First-principles data

* ordered In0.6Al0.4As [Cm, monoclinic]: r2SCAN a-axis length 13.88 angstrom, b-axis lattice constant 4.189 angstrom, unit-cell edge length c 10.28 angstrom
* AgInSTe [R3m, rhombohedral]: PBEsol a-axis length 3.961 angstrom, unit-cell edge length c 19.93 angstrom, crystallographic density Dx 7.036 g cm⁻³, mean distance to the closest neighbouring atom 2.758 angstrom, minimum nearest-neighbour distance 2.706 angstrom
* Sn2SiC [R3m, rhombohedral]: LDA a-axis length 3.836 angstrom, unit-cell edge length c 19.34 angstrom, crystallographic density Dx 5.607 g cm⁻³, mean distance to the closest neighbouring atom 2.134 angstrom, minimum nearest-neighbour distance 1.870 angstrom
* Ca2CuO2Br2 [I4/mmm, tetragonal]: PBE+D3(BJ) a-axis length 3.861 angstrom, crystallographic density Dx 4.445 g cm⁻³, mean distance to the closest neighbouring atom 2.378 angstrom; vs experimental value: a = 3.875, c = 17.264 Å (diffraction)
* GaBSb2 [R3m, rhombohedral]: PBE a-axis length 4.050 angstrom, unit-cell edge length c 20.22 angstrom, crystallographic density Dx 5.620 g cm⁻³, mean distance to the closest neighbouring atom 2.403 angstrom, minimum nearest-neighbour distance 2.299 angstrom
* SnSSe [P21/m], P substituting for Se, 1 in 8: r2SCAN+D3(BJ) a-axis length 5.957 angstrom, b-axis lattice constant 3.761 angstrom, unit-cell edge length c 6.508 angstrom, average distance from the dopant site to its 3 nearest neighbors 2.592 angstrom, atomic volume change ΔΩ/Ω0 -1.679 %
* ordered MoS0.25SeTe0.75 [Pm, monoclinic]: rVV10 a-axis length 5.906 angstrom, b-axis lattice constant 3.427 angstrom, unit-cell edge length c 13.63 angstrom
* WMoO6 [P4/n], Ta substituting for Mo, 1 in 4: PBEsol a-axis length 5.338 angstrom, unit-cell edge length c 7.896 angstrom, average distance from the dopant site to its 5 nearest neighbors 1.926 angstrom, atomic volume change ΔΩ/Ω0 4.362 %
* PtZnSn2 [P-3m1, trigonal]: PBE a-axis length 4.389 angstrom, unit-cell edge length c 5.231 angstrom, crystallographic density Dx 9.473 g cm⁻³, mean distance to the closest neighbouring atom 2.701 angstrom, minimum nearest-neighbour distance 2.615 angstrom
* SiGe [P-3m1]: PBE a-axis length 3.950 angstrom, unit-cell edge length c 6.529 angstrom
* HfSSe [P3m1, trigonal]: r2SCAN+D3(BJ) a-axis length 3.681 angstrom, unit-cell edge length c 6.036 angstrom
* MoAl5 [R-3c, rhombohedral]: PBE a-axis length 4.952 angstrom, unit-cell edge length c 26.29 angstrom; vs experimental value: a = 4.951, c = 26.23 Å (diffraction)